## CuCl [P42/ncm], sheet, 3 layers
PET-OMat-S+D3(BJ) (machine-learned potential) results
cleavage energy: 0.35 J/m2

## Mo2TaW [Fm-3m, No. 225], (110) slab, t_film = 4.5 Å
DFT (PBEsol) results
work function: 4.55 eV

## FeAl [Pm-3m], (110) surface, 10.2 Å film
DFT (PBE) results
density of states within about 0.2 eV of the Fermi level: 1.025 states/eV per atom
spin polarisation near the Fermi level: -51.38 %
largest spin moment on one atom: 1.968 μB

## BLaNNi [P4/nmm, No. 129], (001) slab, t_film = 22.1 Å
DFT (r2SCAN) results
theoretical band gap: 0.00 eV
measured: bulk BLaNNi (P4/nmm): band gap = 0 eV (a metal, no gap)

## SnSi3C4 [R3m], P substituting for C (site 1 of 2), under -0.5% of biaxial strain in the (111) plane (on the ordered crystal's own axes), 1 in 16
DFT (PBEsol) results
lattice constant a: 6.364 Å
lattice constant c: 7.957 Å
mean distance from the doped site to its 4 nearest neighbours: 2.226 Å
change in volume per atom: 1.407 %

## AlAs5Ga3In [Cm, No. 8], neutral V_Ga defect (site 3 of 3), 30-site supercell, all Δμ = 0 relative to the elemental phases
DFT (PBE) results
remark: doubtful
defect formation energy: 3.19 eV

## C3Ta2Zr [P-3m1, No. 164], neutral V_C defect (next to 3 Ta and 3 Zr), 24-site supercell, all Δμ = 0 relative to the elemental phases
r2SCAN+SOC results
remark: doubtful: it includes the strain energy of another functional's geometry
defect formation energy: 1.33 eV

## In2TeSe [R3m], sheet, 2 layers
PBE+D3(BJ) results
mean distance to the nearest neighbour: 2.747 Å
height between the outermost atoms: 13.99 Å
mean spacing of the layers: 8.518 Å

## CoCuPt [P3m1, No. 156], (11-20) slab, t_film = 6.6 Å
DFT (PBEsol) results
net moment: 0.73 μB/atom

## CaCu5 [P6/mmm]
DFT (LDA) results
density of states within about 0.4 eV of the Fermi level: 0.399 states/eV per atom

## GaInSe2 [P6_3mc, No. 186], neutral Ga_In defect, simulation box of 32 atoms
PBE+D3(BJ) results
mean outward shift of the defect site's first shell of neighbours: -0.144 Å
largest shift of a host atom: 0.170 Å

## α-AgAlO2, Pb_Ag defect, on 1 of 7 sublattice sites
DFT (PBEsol) results
theoretical widest gap near the Fermi level: 1.437 eV
theoretical gap between filled and empty levels: 0.000 eV
measured: undoped AgAlO2 (3-layer polytype, R-3m): band gap = 3.2 eV (powder, diffuse reflectance)

## As2NiTe2Zn [Pmn2_1, No. 31], (100) slab, t_film = 8.7 Å
DFT (PBE) results
work function: 4.47 eV

## GaInSb2 [P3m1, No. 156], (11-20) slab, t_film = 6.7 Å
PBE+D3(BJ) results
electron affinity: 4.14 eV

## BiLi6Sb [R-3m, No. 166], Sn_Bi defect, in-plane biaxial strain of -0.5%, (0001) orientation (pseudocubic {111}), 1-in-4 substitution
r2SCAN+rVV10 results
theoretical gap between filled and empty levels: 0.000 eV

## PdSi2Ti [Pmc2_1, No. 26]
DFT (PBEsol) results
volume: 14.5 Å³/atom

## BaZrO3 [I4/mcm]
SevenNet-l3i5+D3(BJ) (machine-learned potential) results
volume: 15.1 Å³/atom
measured: BaZrO3 (Pm-3m): volume = 14.73 Å³/atom (diffraction)

## AlInS3 [R-3, No. 148], (10-10) slab, t_film = 3.7 Å
PBE+D3 results
theoretical band gap: 1.92 eV

## CdMgScSr, (110) slab, approx. thickness 8 Å, Ca instead of the outermost Sr
DFT (LDA) results
work function: 3.47 eV

## M-O4TaY [C2/c, No. 15], (010) slab, t_film = 5.5 Å
DFT (PBEsol) results
electron affinity: 2.97 eV

## Bi6SSe2Te6, two-dimensional crystal
DFT (PBE) results
ionization energy: 5.47 eV

## AlGa3Mg2O8 [Imm2, No. 44], Si_Ga defect (6-fold site), on 1 of 6 sublattice sites
DFT (PBE) results
remark: doubtful: it includes the strain energy of another functional's geometry
substitution energy: -0.07 eV

## NiPdSi2 [Pmn2_1, No. 31], (010) slab, t_film = 10.7 Å
vdW-DF results
surface energy: 1.49 J/m2

## LiNbS3 [R3c, No. 161], (11-20) slab, t_film = 12.6 Å
DFT (PBE) results
ionization energy: 6.09 eV